First-principles data

## Ti3AuRh2 in #123
PBEsol+SOC results
net magnetic moment μ: 0.13 Bohr magnetons per atom

## Mn3Mo in #71
WC results
net magnetic moment μ: 0.86 Bohr magnetons per atom

## beta-iron monoboride
DFT-HSE06 results
net magnetic moment μ: 1.45 Bohr magnetons per atom
lab value: saturation moment per atom = 0.55 μB (beta-FeB type, 4 K, magnetometry)

## zircon dysprosium vanadate
optB86b-vdW+U results
net magnetic moment μ: 0.83 Bohr magnetons per atom